First-principles data

Calculations on ruthenium at the copper position in infinite-layer CaCuO<sub>2</sub> (1 out of 8) with PBEsol (remark: doubtful: differences from other cells or methods may come from unequal k-meshes, smearings or other settings) yield a largest on-site spin moment of 1.615 μ_B.

Calculations on a neutral indium-on-hafnium antisite (site 1 of 2) in CuHf<sub>2</sub>InO<sub>6</sub> (R3) (simulation box of 40 atoms) with r²SCAN+D3(BJ) yield a largest on-site spin moment of 0.226 μ_B.

Calculations on Cl<sub>3</sub>Pu (P6<sub>3</sub>/m) with LDA+U yield a largest on-site spin moment of 5.111 μ_B.

Calculations on Ca<sub>4</sub>CoNiO<sub>6</sub> (C2/m) with HSE06 yield a largest on-site spin moment of 0.967 μ_B.

With rSCAN, we obtain for ClCr<sub>2</sub>ISe<sub>2</sub> (Pmm2) a largest on-site spin moment of 3.148 μ_B.

Calculations on NiWO4 (P21/c) with TASK yield a largest on-site spin moment of 1.683 μ_B. Measurements on NiWO4 (P2/c) find an ordered moment of 2.25 μB (for Ni, by neutron diffraction, on a single crystal).

Calculations on FeMg<sub>2</sub>O<sub>6</sub>Ru (R3) with r2SCAN yield a largest on-site spin moment of 3.992 μ_B.

Calculations on Ba<sub>4</sub>CuGe<sub>4</sub>MgO<sub>14</sub> (P-4) with HSE06 yield a largest on-site spin moment of 0.773 μ_B.

With HISS, we obtain for BaGdO<sub>3</sub> (R-3c) a largest on-site spin moment of 6.798 μ_B.

Calculations on CaCr2HfO6 (R3) with PBEsol yield a largest on-site spin moment of 2.350 μ_B.

Calculations on MnRh<sub>2</sub>S<sub>4</sub> (I4<sub>1</sub>/amd) with PBEsol yield a largest on-site spin moment of 3.576 μ_B.

With HISS, we obtain for a MoO<sub>4</sub>Zr(100) slab (Cmmm) (6.7-Å-thick slab) a largest on-site spin moment of 1.175 μ_B.

With PBEsol, we obtain for a H<sub>2</sub>KNiO<sub>5</sub>P(100) slab (Pmn2<sub>1</sub>) (8.3-Å-thick slab) a largest on-site spin moment of 1.613 μ_B.

Calculations on Br<sub>4</sub>Cl<sub>2</sub>MnTl<sub>2</sub> (I4/mmm) with PBEsol+SOC yield a largest on-site spin moment of 2.925 μ_B and a maximum absolute local orbital moment of 0.062 μ_B.

Calculations on the (11-20) surface of MgSc2MnO6 (R-3) (5.3 Å film) with HSEsol yield a largest on-site spin moment of 2.645 μ_B.

Calculations on MgIn2VO6 (R3) with r²SCAN+D3(BJ)-ATM yield a largest on-site spin moment of 0.890 μ_B.

With PBEsol+SOC, we obtain for the (100) surface of GdTe2 (P4/nmm) (8.8 Å film) a largest on-site spin moment of 6.720 μ_B and a maximum absolute local orbital moment of 0.091 μ_B.

With HSE06, we obtain for a (100) film of KMnF3 (about 9 Å thick, with Br for the outermost F) a largest on-site spin moment of 4.444 μ_B.

With LDA+U, we obtain for inverse trirutile Cr<sub>2</sub>O<sub>6</sub>W (P4<sub>2</sub>/mnm) (remark: not the ground state) a largest on-site spin moment of 2.869 μ_B. Experiment gives it an ordered moment of 2.14 μB (for Cr, 4.2 K).

With r2SCAN, we obtain for double perovskite La<sub>2</sub>MgO<sub>6</sub>Rh a largest on-site spin moment of 0.560 μ_B.

With HSE06, we obtain for Co<sub>2</sub>NiPd<sub>6</sub> (Fmmm) (remark: doubtful: the cells may be in different spin or electronic states, so their differences needn't come from the stated change) a largest on-site spin moment of 2.419 μ_B.

Calculations on CrKNa<sub>2</sub>O<sub>4</sub> (I-42m) with HSE06 yield a largest on-site spin moment of 0.837 μ_B.

With LDA, we obtain for CrCsTe<sub>2</sub> (R-3m) a largest on-site spin moment of 3.622 μ_B.

With TASK, we obtain for Ba<sub>6</sub>Ni<sub>5</sub>O<sub>15</sub> (R32) a largest on-site spin moment of 1.646 μ_B.